Calculated properties

## GeSi3 [Fmm2], -2% biaxial strain in the (100) plane
GGA-PBE results
V/N: 22 Å^3/atom

## MgZn3O4 [Pm], +1.5% biaxial strain in the (010) plane
r²SCAN results
conduction-band effective mass: 0.24 m_0

## cubic LaFeO3 [Pm-3m]
GGA-PBE results
density ρ: 6.961 g/cc
mean distance to the closest neighbouring atom: 2.095 Å
lattice parameter a: 3.869 Å
average distance from the Fe site to its 6 nearest neighbors: 1.934 Å
lab value: LaFeO3 (orthorhombic, Pnma): density 6.63 g/cm³

## YSc2N3 [C2/m]
PET-OMat-S (machine-learned potential) results
V/N: 13 Å^3/atom

## hcp Nb [P63/mmc]
MS2 results
V/N: 18 Å^3/atom
lab value: Nb (Im-3m): volume 18.07 Å³/atom (diffraction)

## Zn6S5Te [P3m1]
Stillinger-Weber (force field) results
bulk modulus B0: 105 GPa

## Li3Fe2SnO6 [P-1]
PBE+U results
largest atomic spin magnetic moment: 4.020 Bohr magnetons

## Mn6CdO8 [Fm-3m]
r²SCAN results
largest atomic spin magnetic moment: 4.120 Bohr magnetons

## YInAl2O6 [R32]
GGA-PBE results
V/N: 10 Å^3/atom

## EuCaMn4P4 [P2/m]
GGA-PBE results
largest atomic spin magnetic moment: 6.417 Bohr magnetons

## InTe, nanosheet
GGA-PBEsol results
mean distance to the closest neighbouring atom: 2.803 Å
thickness between the outermost atoms: 5.543 Å
lattice parameter a: 4.286 Å
average distance from the Te site to its 3 nearest neighbors: 2.837 Å

## NaAgCl2 [P3m1]
GGA-PBEsol results
lattice parameter a: 3.946 Å
lattice parameter c: 18.70 Å
density ρ: 3.985 g/cc
mean distance to the closest neighbouring atom: 2.750 Å

## ZnInGaO4 [R3m]
SevenNet-l3i5 (machine-learned potential) results
V/N: 12 Å^3/atom

## Al5GaAs4Sb2 [P1], -1% biaxial strain in the (100) plane
GGA-PBE results
V/N: 25 Å^3/atom

## HfZrSn2Te8, nanosheet, isotropic in-plane strain of +0.75%
DFT-LDA results
workfunction: 5.4 eV

## FeOCl-type ZrNCl
rVV10 results
V/N: 20 Å^3/atom
lab value: ZrNCl (R-3m): volume 17.29 Å³/atom (diffraction)

## PtSSe, nanosheet, isotropic in-plane strain of -1.5%
r²SCAN results
ionization potential (IP): 6.2 eV

## AuAgCl2 [R3m]
GGA-PBEsol results
remark: without LO-TO splitting
highest-frequency Γ mode without LO–TO splitting: 171 cm-1

## TaSi5C6 [P3m1]
GFN1-xTB (tight binding) results
mean density of states in a window of roughly ±0.4 eV centred on EF: 0.229 states/eV per atom
G_VRH: 101.5 GPa
aggregate Young's modulus Y (VRH): 258.0 GPa
elastic stiffness coefficient c11: 349.9 GPa
elastic stiffness coefficient c12: 122.6 GPa
elastic stiffness coefficient c13: 88.73 GPa

## GeSiC2 [P-6m2]
GW (G0W0@PBE) results
calculated smallest direct gap: 2.133 eV

## TaNbNi2Al4 [Cm], at 5 GPa
RPBE results
mean density of states in a window of roughly ±0.2 eV centred on EF: 0.783 states/eV per atom

## C15 MgCu2, P = 5 GPa
DFT-LDA results
mean density of states in a window of roughly ±0.2 eV centred on EF: 0.405 states/eV per atom

## brucite-type H2CoO2, biaxial ε∥ = -0.5%, (0001) plane
LDA+U results
remark: doubtful: the average over energy may be far from the value at the Fermi level itself, and can even change the other way
mean density of states in a window of roughly ±0.2 eV centred on EF: 0.903 states/eV per atom

## hcp Ru [P63/mmc]
vdW-DF-cx results
mean density of states in a window of roughly ±0.2 eV centred on EF: 0.813 states/eV per atom
average vF: 6.487 10⁵ m/s